{"formula": "In3PSb2", "sg": "Cm", "case": "(010) surface, 20.1 Å film", "xc": "DFT-HSE06", "calculated direct band gap [eV]": 0.810}
{"formula": "Cd3Hg2S3Se2", "sg": "C2", "case": "(100) surface, 14.1 Å film", "xc": "HSEsol", "calculated direct band gap [eV]": 1.733}
{"formula": "α-cristobalite SiO2", "sg": "P41212", "case": "(001) surface, 7.0 Å film", "xc": "DFT (LDA)", "calculated direct band gap [eV]": 3.623, "experimental value": "bulk SiO2 (P42/mnm): optical gap 8.75 eV (single crystal, 290 K, optical absorption threshold)"}
{"formula": "Pb3S4Sn", "sg": "P2_1/m", "case": "(010) surface, 10.3 Å film", "xc": "DFT-HSE06", "calculated direct band gap [eV]": 1.507}
{"formula": "KRbS", "sg": "Pnma", "xc": "DFT-PBEsol", "calculated direct band gap [eV]": 2.294}
{"formula": "AgBiF4", "sg": "I4_1md", "case": "(110) surface, 10.8 Å film", "xc": "HLE17", "calculated direct band gap [eV]": 4.463}
{"formula": "InO3Y", "sg": "Pnma", "case": "(100) surface, 5.8 Å film", "xc": "HISS", "calculated direct band gap [eV]": 4.116}
{"formula": "Sr2CdPAs", "sg": "Cmc21", "case": "(110) surface, 12.6 Å film", "xc": "DFT-r2SCAN", "calculated direct band gap [eV]": 0.889}
{"formula": "CdGeK2O4", "sg": "I-4", "xc": "DFT-r2SCAN", "calculated direct band gap [eV]": 3.043}
{"formula": "Al2GaSb3", "sg": "Cc", "case": "(010) surface, 6.5 Å film", "xc": "r2SCAN+D4", "calculated direct band gap [eV]": 0.444}
{"formula": "Bi2I2SSe", "sg": "Pm", "case": "freestanding sheet, 2 layers", "xc": "HSEsol", "calculated direct band gap [eV]": 2.428}
{"formula": "AgHgSI", "sg": "P212121", "xc": "GW (G0W0@PBE)", "calculated direct band gap [eV]": 2.556}